* Y3GaN (Pm-3m): r2SCAN+rVV10 shear modulus 73 GPa, Young's modulus 175 GPa
* YSc2N3 (P-3m1): hybrid DFT (HSE06) E$_{f}$ -1.9 eV per atom
* rhombohedral Ir$_{3}$Ce(02-21) (R-3m, #166): DFT (r2SCAN) surface formation energy 2.0 J/m2
* tetragonal AlIn$_{2}$AgSb$_{2}$Te$_{2}$ (P-4m2, #115), neutral Te vacancy defect: r2SCAN+rVV10 ΔM$_{tot}$ per vacancy 0.00 μ_B
* tetragonal Bi$_{2}$ZnTi$_{4}$ (I4/mcm, #140): r2SCAN+rVV10 elongation of the Wulff polyhedron 1.21, particle flatness (Wulff model) 1, fraction of the Wulff shape covered by the predominant {hkl} family 46 %, Wulff-shape surface energy Σγ_hkl A$_{hkl}$/ΣA_hkl 1.26 J/m2, formation energy ΔE$_{f}$ for a 5 nm crystallite -0.080 eV per atom, sphericity of the Wulff shape 0.93
* orthorhombic Sc$_{4}$SeS$_{3}$ (Cmmm, #65), N interstitial: DFT (r2SCAN) interstitial nitrogen binding energy 0.27 eV, relaxation volume of one N interstitial 17.9 Å³, Δμ$_{tot}$ of the cell upon incorporation of a single N atom 0.00 μ_B
* monoclinic PtGe$_{2}$Si$_{21}$O$_{48}$ (C2, #5), treated as non-magnetic: DFT (r2SCAN) crystallographic density D$_{x}$ 3.06 g/cc, atomization energy per atom 6.19 eV per atom
* K2Zn3S4 (Ibam): hybrid DFT (HSE06) calculated minimum direct energy gap 3.90 eV; vs expt.: K2Zn3S4 (P2/c): band gap 3.7 eV (powder, diffuse reflectance)
* orthorhombic arsenic monosulfide (Pbcn, #60), P interstitial: the study of a defect (r2SCAN+rVV10, against HSE06's band edges) ΔE$_{f}$ of the defect at midgap under optimal growth conditions for its formation 1.81 eV, interstitial formation energy at mid-gap (elemental reference) 1.58 eV
* CdI2-type hafnium disulfide, start: r²SCAN: G0W0@r2SCAN minimum direct band gap E$_{g}$ (G0W0 on r2SCAN) 3.00 eV, lowest direct bandgap relative to the fundamental bandgap (one-shot GW from r2SCAN) 0.93 eV
* monoclinic AuZnB$_{4}$C$_{16}$N$_{16}$ (C2/m, #12): r2SCAN+rVV10 bulk elastic modulus 19 GPa
* cubic AsTe(110) (Fm-3m, #225): r2SCAN+rVV10 surface formation energy 0.5 J/m2
* orthorhombic ZrScTlSe$_{5}$ (Cmcm, #63): r2SCAN+rVV10 crystallographic density D$_{x}$ 6.05 g/cc, energy relative to competing phases 19 meV atom⁻¹, atomization energy per atom 4.59 eV per atom
* orthorhombic AlNdSrO$_{4}$ (Cmcm, #63), ion: H, by: interstitial, directions: 3: r2SCAN (on a learned potential's structures, which DFT didn't relax again where its forces were small, with any size correction from that potential's own relaxations) migration energy E$_{m}$ for 3D diffusion of H_i 1.16 eV
* monoclinic GaCo$_{4}$Y$_{4}$ (C2/m, #12), compare: mixture: LDA against the same mixture relaxed again E(compound) − E(competing-phase mixture) in DFT-LDA -45 meV atom⁻¹
* tetragonal GaLa$_{2}$Sb$_{4}$ (P-4m2, #115): r2SCAN+rVV10 cell volume per atom 29 A^3/atom